DFT results

Calculations on trigonal Ba$_2$Au (space group P$\bar{3}$m1, #164) with PBEsol yield a volume of 47 Å³ per atom.
With PBEsol, we obtain for tetragonal Ag$_2$CdSiTe$_4$ (space group I$\bar{4}$2m, #121) a volume of 31 Å³ per atom.
With optB88-vdW, we obtain for orthorhombic ordered Ba$_{0.75}$Ca$_{0.25}$Te (space group Cmmm, #65) ((001) plane strained biaxially by -2%) a volume of 40 Å³ per atom.
With BLYP, we obtain for ZrAgGe2 (space group P4/nmm) a volume of 20 Å³ per atom.
Calculations on Sn3Si2Ge (space group Imm2) (-0.5% biaxial strain in the (001) plane) with PBEsol yield a volume of 27 Å³ per atom.
Calculations on trigonal ordered In$_{0.5}$Al$_{1.5}$NAs (space group P3m1, #156) with PET-OMAD-S (machine-learned potential) yield a volume of 17 Å³ per atom.
As measured, unstrained Sr2VO4 (I4/mmm) has a volume of 13.22 Å³/atom (diffraction). With rMS-RPBEl, we obtain for alpha-Sr$_2$VO$_4$ ((001) plane strained biaxially by +1%) a volume of 14 Å³ per atom.
As measured, PdO (P42/mmc) has a volume of 12.23 Å³/atom (diffraction). With LDA, we obtain for tetragonal palladium monoxide (space group P4$_2$/mmc, #131) a volume of 12 Å³ per atom.
With PBEsol, we obtain for Zn4S2SeTe (space group P3m1) a volume of 22 Å³ per atom.
With PBEsol, we obtain for BaCaCuAl (space group R3m) a volume of 32 Å³ per atom.
With PBEsol+D3(BJ), we obtain for monoclinic In$_2$TeS$_4$ (space group C2/m, #12) ((001) plane strained biaxially by -2.25%) (remark: doubtful: it relaxed to a cell whose proportions differ from the given one's by over 8%) a volume of 23 Å³ per atom.
With PBEsol, we obtain for cubic WRu$_2$Li (space group Fm$\bar{3}$m, #225) a volume of 13 Å³ per atom.